Computed values

| Formula | Space group | Case | Functional | Remark | Result | measured |
|---|---|---|---|---|---|---|
| Mo₃WN₂ | Imm2, No. 44 | - | LAK | - | electronic DOS in a window of about ±0.2 eV centered on the Fermi energy 0.515 states/eV per atom | - |
| GaInAs₂ | P3m1, No. 156 | using the InGaSb₂ cell parameters | PET-OMat-S (machine-learned potential) | - | bulk modulus K 14 GPa | - |
| TaZrC₂ | R-3m, No. 166 | - | WC | - | DOS(E_F) 0.290 states/eV per atom; average v_F 7.728 10⁵ m/s | - |
| Mo₄ZrHfN₆ | C2/m, No. 12 | - | PET-OMat-S (machine-learned potential) | without LO-TO splitting | ω_max(Γ) 644 1/cm | - |
| Zr3VO8 | Pm-3m | - | HSE03 | - | highest spin magnetic moment among all atomic sites 1.013 Bohr magnetons | - |
| tungsten ditelluride | - | ultrathin sheet, uniaxial strain ε_yy = -0.8%, y in-plane and ⊥ shortest lattice vector | Stillinger-Weber (force field) | - | frequency of the lowest Γ-point optical mode (negative values denote imaginary frequencies) 111.2 1/cm | - |
| alpha-germanium telluride | R3m, No. 160 | -1.6% equibiaxial strain in (0001) | LDA | without LO-TO splitting | ω_max(Γ) 144 1/cm | unstrained GeTe (rhombohedral ferroelectric, R3m): highest zone-centre phonon = 127 cm⁻¹ (Raman scattering) |
| Sc2InAlN4 | P3m1 | - | PW91 | - | cell volume per atom 13.8 Å³ per atom | - |
| AlFe₂B₂ | Cmmm, No. 65 | -1.6% equibiaxial strain in (001) | PBE | - | electronic DOS in a window of about ±0.2 eV centered on the Fermi energy 0.353 states/eV per atom; spin polarization near the Fermi level 1.76 %; highest spin magnetic moment among all atomic sites 1.386 Bohr magnetons; strain-induced change in total energy 6.627 meV atom⁻¹; average in-plane normal stress (+ tensile, − compressive) -7.543 GPa | unstrained AlFe2B2 (Cmmm): ordered moment = 1.19 μB (powder, for Fe, 2 K, saturation magnetization per Fe atom) |
| Zr₂PbBaO₆ | P4/mmm, No. 123 | - | PBE | - | enthalpy of formation -2.83 eV atom⁻¹ | - |
| Y₂LiSi₂ | P4/mbm, No. 127 | - | MACE-MPA-0 (machine-learned potential) | - | enthalpy of formation -0.69 eV atom⁻¹ | - |
| Pb₂SSe | R-3m, No. 166 | - | PBEsol | - | cell volume per atom 27.0 Å³ per atom | - |
| Ba2AlTaO6 | P4/mmm | -2% biaxial strain in the (100) plane | PET-OMat-S (machine-learned potential) | - | cell volume per atom 12.9 Å³ per atom | - |
| barium hydride fluoride | F-43m, No. 216 | - | LAK | doubtful | hole effective mass (harmonic mean over directions) 7.518 m_e | - |
| Hf3Zr3Al6C10 | P-3m1 | -2% uniaxial strain along [0001] | PBEsol | - | a 3.336 Å; c 26.84 Å; crystallographic density D_x 7.001 g cm⁻³; nearest-neighbor distance averaged over all atoms 2.122 Å; d_min(Al–first shell) 1.927 Å; longest Al bond length in the first coordination shell 2.049 Å | - |
| Sn₂Cu₂AgPd₃ | Pm, No. 6 | - | LDA | - | theoretical band gap 0.00 eV | - |